Task: estimate the BEEF-vdW result for Pd5Mn3 in No. 10.
Answer: total magnetic moment per atom 0.00 μB per atom

Task: estimate the LDA result for Co2NbTi3 in No. 123.
Answer: heat of formation -0.30 eV per atom

Task: estimate the r2SCAN result for Hg3SnCd2Te6 in No. 8.
Answer: heat of formation -0.22 eV per atom

Q: What does WC give for VNbIn2O8 in No. 3 (on the lattice of In2TaNbO8)?
A: The effective mass of electrons is 2.10 m_0.

Task: estimate the PBEsol result for InCuAu2 in No. 119.
Answer: density of states within about 0.2 eV of the Fermi energy 0.295 states/eV per atom, mean magnitude of the group velocity on the Fermi surface 10.45 10⁵ m/s and total energy with respect to the Pmmn structure 7.08 meV/atom

Q: What does r2SCAN give for GaHf2C in No. 160 (at 8 GPa)?
A: The relative volume variation is -4.835 %.

Task: estimate the HSE06+BSE result for Sc2KRbS4 in No. 187.
Answer: electron–hole binding energy of the lowest direct excitonic state 0.590 eV, optical gap (lowest bright exciton) 3.070 eV and refractive index at 589 nm including excitonic effects 2.614

Q: What does r2SCAN+D3(BJ)-ATM give for V2Pd2GeSi in Pmc21?
A: The total magnetic moment per atom is 0.48 μB per atom.

Q: What does PBEsol give for K2CuAgHf2Se6 in Amm2?
A: The strong-absorption edge at α = 10 × 10⁴ cm⁻¹ is 1.862 eV, the power reflection coefficient at 589 nm is 37.26 %, the n(589 nm) is 3.832, the imaginary refractive index (589 nm) is 1.041, the n(193 nm) is 1.919 and the imaginary refractive index (193 nm) is 1.547.

Task: estimate the r2SCAN result for rock-salt potassium chloride in No. 225.
Answer: bulk modulus K 20 GPa
When it is measured, the bulk modulus is 17.4 GPa (rocksalt, 293 K).

Q: What does r2SCAN give for In2BaO4 in No. 11?
A: The effective mass of electrons is 0.34 m_0.

Task: estimate the PBEsol result for K5Br4I in No. 12 (on the lattice of Tl5Br4I).
Answer: effective mass of electrons 0.36 m_0

Task: estimate the evGW0@r2SCAN result for SrCu2O2 in I41/amd.
Answer: calculated E_g 2.69 eV
Experiment gives SrCu2O2 (I41/amd) a band gap of 3.3 eV (298 K).

Task: estimate the HSE06+D3 result for alpha-oxygen (at 4.5 GPa).
Answer: maximum spin magnetic moment on a single atom 0.831 μB

Task: estimate the PBEsol result for Fe2UP2 in No. 129 (+1.5% biaxial strain in the (001) plane) (remark: without LO-TO splitting).
Answer: top zone-centre optical mode 462 cm⁻¹

Q: What does HSE06 give for BiNaRb2 in No. 194?
A: The ρ_calc is 3.805 g/cc, the average nearest-neighbor distance is 3.627 angstrom, the unit cell dimension a is 5.833 angstrom, the c lattice constant is 11.93 angstrom and the mean distance d_avg of the 11 nearest atoms from the Rb site is 3.919 angstrom.

Task: estimate the HSE06 result for AgInS2 in Pna21.
Answer: calculated E_g^dir 1.649 eV and median of the energy distribution of optical transitions 6.508 eV
Experiment gives AgInS2 (Pna21) a band gap of 1.98 eV (300 K, polarized electroreflectance).

Task: estimate the rVV10 result for C4H10N4O2 in No. 14 (+3.6% shear strain between [010] and [001]) (remark: doubtful).
Answer: hole eff. mass (directional harmonic avg.) 4.682 m_0

Task: estimate the DSH result for Ag2PbC2O6 in No. 147.
Answer: calculated E_g^dir 5.719 eV

Q: What does MACE-MPA-0 (machine-learned potential) give for Cu2AgPO4 in No. 121?
A: The lowest zone-center optical phonon frequency (negative if imaginary) is -49.59 cm⁻¹.

Q: What does r2SCAN give for Zn3Ni2Nb2 in No. 12 (-2% uniaxial strain along [010])?
A: The longest Ni bond length in the first coordination shell is 2.880 angstrom and the mean transverse normal strain is 0.855 %.

Task: estimate the r2SCAN result for Ti4Si3Ge in No. 10 (+3% uniaxial strain along [100]).
Answer: unit cell dimension a 4.450 angstrom, unit-cell parameter b 3.626 angstrom, c lattice constant 7.510 angstrom, ρ_calc 4.788 g/cc, average nearest-neighbor distance 2.597 angstrom and shortest Ge–X distance (X in the first shell) 2.646 angstrom

Q: What does r2SCAN give for UIrSn2 in Immm?
A: The cell volume per atom is 23.5 Å^3/atom.

Q: What does r2SCAN give for Heusler SnCo2Mn?
A: The total magnetic moment per atom is 1.30 μB per atom.
In experiments on it, the saturation moment per atom is 1.27 μB (saturation magnetisation).

Task: estimate the HSE06 result for RuTiSi in No. 62 (-2% uniaxial strain along [010]).
Answer: cell volume per atom 14.2 Å^3/atom
Experimentally, unstrained RuTiSi (Ima2) has a volume of 14.16 Å³/atom (diffraction).

Task: estimate the r2SCAN result for Au2La3Si4 in No. 12.
Answer: cell volume per atom 22.9 Å^3/atom

Task: estimate the r2SCAN result for TiNb9 in P4/mmm.
Answer: density of states within about 0.2 eV of the Fermi energy 1.555 states/eV per atom

Task: estimate the r2SCAN result for Pd6YSb in No. 123.
Answer: density of states within about 0.2 eV of the Fermi energy 0.422 states/eV per atom

Q: What does r2SCAN give for Lu2CoCuO6 in R-3?
A: The ρ_calc is 9.123 g/cc, the average nearest-neighbor distance is 1.956 angstrom, the unit cell dimension a is 5.376 angstrom, the c lattice constant is 12.40 angstrom and the mean distance d_avg of the 9 nearest atoms from the Lu site is 2.483 angstrom.

Task: estimate the r2SCAN result for C3H5N9 in P-1 (-2% biaxial strain in the (001) plane).
Answer: hole eff. mass (directional harmonic avg.) 5.408 m_0

Task: estimate the vdW-DF-C09 result for β-vanadium pentoxide in No. 11 (+2% biaxial strain in the (001) plane).
Answer: calculated E_g 1.34 eV
Measurements on unstrained V2O5 (Pmmn) find a band gap of 2.17 eV.

Q: What does r2SCAN give for Zn2GeO4 (zinc germanate) in No. 148 (-3% uniaxial strain along [0001], other dimensions held)?
A: The energy relative to the unstrained structure is 8.646 meV/atom and the axial stress under uniaxial loading (tensile positive) is -7.027 GPa.